Rb3NbSe4 [I-42m] was studied in PET-OMat-S (machine-learned potential), where its average volume per atom equals 46.9 Å3/atom.
Within MS2, Cu2NiSn [Fm-3m] is found to have an average volume per atom of 13.1 Å3/atom. When it is measured, the volume is 13.26 Å³/atom (diffraction).